Simulation summary

According to hybrid DFT (HSE06), rock-salt InAs (No. 225) (-3% uniaxial strain along [110]) has a V/N of 22.7 Å3/atom. Measurements on unstrained InAs (F-43m) find a volume of 27.79 Å³/atom (diffraction).

At the DFT (LDA) level, Rb3BiF6 (No. 146) shows a V/N of 20.1 Å3/atom.